Simulation summary

Q: What does SevenNet-l3i5 (machine-learned potential) give for the (001) strontium zirconium oxide surface [Pnma, no. 62] (5.8 Å slab)?
A: The surface energy is 0.9 J/m².

Q: What does DFT (PBE) give for orthorhombic chromium monoboride?
A: The volume is 8 Å³ per atom.
Experiment gives CrB (Cmcm) a volume of 8.50 Å³/atom (diffraction).

Q: What does MEAM (force field) give for the (10-10) surface of hcp Ni [P63/mmc] (8.5 Å film)?
A: The surface energy is 1.7 J/m².
Measurements on Ni (Fm-3m) find a mean surface energy of 1.94 J/m² (at melting point, in vacuum, zero creep).

Task: estimate the DFT (PBEsol) result for C14 SrMg2.
Answer: volume 30 Å³ per atom
Experimentally, it has a volume of 31.40 Å³/atom (diffraction).